{"compound": "Sr12Al14O32Te", "space_group": "#82", "method": "HSE06", "calculated min. direct gap [eV]": 2.55, "bandgap calculated with spin–orbit coupling (SOC) [eV]": 2.35}
{"compound": "scheelite-type calcium molybdate", "space_group": "#88", "method": "r²SCAN", "calculated min. direct gap [eV]": 3.81, "expt.": "band gap 4.5 eV (tetragonal scheelite, single crystal, optical absorption)"}
{"compound": "ZnBeS2", "space_group": "#29", "method": "r²SCAN", "calculated min. direct gap [eV]": 3.82}
{"compound": "orthorhombic calcium fluoride", "method": "HSE06", "calculated min. direct gap [eV]": 10.14, "expt.": "CaF2 (Fm-3m): smallest direct gap 12.1 eV (far-UV reflectance)"}
{"compound": "LiBiO3 (lithium bismuthate)", "space_group": "#52", "method": "HSE06", "calculated min. direct gap [eV]": 2.45, "bandgap calculated with spin–orbit coupling (SOC) [eV]": 2.49, "density [g/cc]": 7.24, "expt.": "LiBiO3 (Pccn): optical gap 1.63 eV (diffuse reflectance)"}
{"compound": "Ca6SnTe7F42", "space_group": "R3", "method": "r²SCAN", "calculated min. direct gap [eV]": 4.50}
{"compound": "K3AuO2", "space_group": "#15", "method": "r²SCAN", "calculated min. direct gap [eV]": 2.00}
{"compound": "Y2ZrO5", "space_group": "#62", "method": "HSE06", "calculated min. direct gap [eV]": 5.19}
{"compound": "Cs3Cu2AlSn2S8", "space_group": "P422", "method": "HSE06", "calculated min. direct gap [eV]": 2.67, "density [g/cc]": 3.54, "energy above the lowest-energy combination of other phases [meV atom⁻¹]": 23}
{"compound": "CsRb3MgI6", "space_group": "#167", "method": "HSE06", "calculated min. direct gap [eV]": 4.40}
{"compound": "Se2S7", "space_group": "#144", "method": "HSE06", "calculated min. direct gap [eV]": 2.90}
{"compound": "Pb4La4Th5O20", "space_group": "Cmcm", "method": "HSE06", "calculated min. direct gap [eV]": 3.07}